Computed values

| crystal | space group | system | method | remark | result | measured |
|---|---|---|---|---|---|---|
| Pb2ZrO6 | P-3m1 | - | PBEsol | without LO-TO splitting | top zone-centre optical mode 509 cm^-1 | - |
| WCrSi3C5 | P3m1 | - | PET-OMat-S (machine-learned potential) | - | formation energy 0.16 eV per atom | - |
| Y4IrTe3 | I4/mmm | - | r2SCAN | - | density of electronic states g(E) within roughly 0.4 eV on either side of the Fermi level 0.712 states/eV per atom; ΔE relative to the Cmmm configuration 202.7 meV/atom | - |
| CaCu2Sn2 | P4/nmm | - | LDA | - | density of electronic states g(E) within roughly 0.2 eV on either side of the Fermi level 0.414 states/eV per atom | - |
| MgSc2Ir | P4/mmm | +0.5% biaxial strain in the (110) plane | vdW-DF-C09 | - | density of electronic states g(E) within roughly 0.2 eV on either side of the Fermi level 0.610 states/eV per atom; average Fermi velocity 3.950 10⁵ m/s; ΔE vs. the undeformed cell 0.350 meV/atom; direction-averaged in-plane stress σip (positive for tension) 0.553 GPa | - |
| Ba6Sr5CaMg4 | C2/m | +1% biaxial strain in the (010) plane | PBEsol | - | density of electronic states g(E) within roughly 0.4 eV on either side of the Fermi level 1.295 states/eV per atom; direction-averaged in-plane stress σip (positive for tension) 0.159 GPa | - |
| Co9AgSn2 | P-3m1 | - | HSE06 | doubtful | V/N 14.0 A^3/atom | - |
| C13H16Ru | P-1 | at 8 GPa | HSE06+D3(BJ) | - | calculated VBM–CBM gap 4.19 eV | - |
| Sr2CuZn2Sb3 | P63/mmc | at 0.5 GPa | r2SCAN | - | V/N 26.6 A^3/atom | - |
| Sc3Rh2Pt | P4/mmm | -1% biaxial strain in the (001) plane | r2SCAN | doubtful: the k-mesh, or the interpolation on it, may be too coarse | V/N 16.8 A^3/atom | - |
| HfMnIrRh | F-43m | - | r2SCAN | - | cell length a 6.316 Å; density 13.94 g/cm³; average distance from each atom to its closest neighbor 2.735 Å | - |
| HfZr2VN4 | C2 | no spin | PBEsol | - | density of electronic states g(E) within roughly 0.4 eV on either side of the Fermi level 0.483 states/eV per atom; relative energy vs. FM start 19.22 meV per V atom | - |
| BiSCl | P3m1 | - | HSE06+D3(BJ) | - | calculated minimum direct band gap 2.383 eV | BiSCl (Pnma): band gap 1.9 eV (powder) |
| tetragonal zinc orthotitanate | - | +1.5% biaxial strain in the (001) plane | mBJ | - | calculated minimum direct band gap 3.563 eV | unstrained Zn2TiO4 (cubic inverse spinel, Fd-3m): optical gap 3.56 eV (direct Tauc plot, phase assigned within multiphase powder, diffuse reflectance Tauc plot) |
| PtCuPTe2 | Cmc21 | +2% biaxial strain in the (100) plane | OFR2 | - | calculated VBM–CBM gap 0.00 eV | - |
| MnSnCl6 | P312 | - | MACE-MPA-0 (machine-learned potential) | not the ground state | G_VRH 15.50 GPa; Young's modulus (Voigt–Reuss–Hill average) 39.66 GPa; C11 51.44 GPa; C12 20.34 GPa; C13 17.40 GPa; C33 56.63 GPa | - |